First-principles data

[PET-OMAD-S (machine-learned potential)] Ta2WSi3C6 (space group P3m1) (remark: without LO-TO splitting): ω_max(Γ) = 811 1/cm
[PET-OMat-S (machine-learned potential)] LuSi (space group Cmcm) (remark: without LO-TO splitting): ω_max(Γ) = 348 1/cm
[PBE] HfZrN2 (space group P4/mmm) (remark: without LO-TO splitting): ω_max(Γ) = 508 1/cm
[EAM (force field)] purple gold (AuAl2), uniaxial strain ∥ [111]: -0.5% (remark: without LO-TO splitting): ω_max(Γ) = 192 1/cm
[PET-OMat-S (machine-learned potential)] Cd2SSe (space group P-4m2), +4.5% biaxial strain in the (001) plane, other dimensions held (remark: without LO-TO splitting): ω_max(Γ) = 202 1/cm
[PBEsol+D3(BJ)] zinc-blende gallium monophosphide (space group F-43m) (remark: without LO-TO splitting): ω_max(Γ) = 368 1/cm; vs experimental value: highest zone-centre phonon = 365 cm⁻¹ (zincblende, quoted experimental phonon frequency)
[PBEsol] Ge3P4 (space group P31c) (remark: without LO-TO splitting): ω_max(Γ) = 389 1/cm
[LDA] rhombohedral perovskite potassium metaniobate (remark: without LO-TO splitting): ω_max(Γ) = 563 1/cm; vs experimental value: highest zone-centre phonon = 600 cm⁻¹ (A1(TO) frequency)
[PBEsol] WMo2 (space group P-3m1), uniaxial strain ∥ [0001]: +3% (remark: without LO-TO splitting): ω_max(Γ) = 242 1/cm
[PET-OMAD-S (machine-learned potential)] RuPt2Ni (space group P4/mmm), uniaxially strained by -3.6% along [110], zero transverse strain (remark: without LO-TO splitting): ω_max(Γ) = 246 1/cm
[SevenNet-l3i5 (machine-learned potential)] LuSiGeNbO8 (space group I-4m2) (remark: without LO-TO splitting): ω_max(Γ) = 987 1/cm
[rSCAN] B1 lead monosulfide (remark: without LO-TO splitting): ω_max(Γ) = 44 1/cm; vs experimental value: highest zone-centre phonon = 65 cm⁻¹ (at 300 K)
[PET-MAD-S 1.6+D3(BJ) (machine-learned potential)] InTe (indium(II) telluride) (space group P-6m2), constrained to the InSe lattice (remark: without LO-TO splitting): ω_max(Γ) = 246 1/cm
[PET-OMat-S (machine-learned potential)] AgNiPBr (space group R3m) (remark: without LO-TO splitting): ω_max(Γ) = 381 1/cm
[PET-OMat-S (machine-learned potential)] W2MoSi6 (space group C222) (remark: without LO-TO splitting): ω_max(Γ) = 414 1/cm
[PET-OMat-S (machine-learned potential)] Fe2Co2Au3 (space group I4mm) (remark: without LO-TO splitting): ω_max(Γ) = 225 1/cm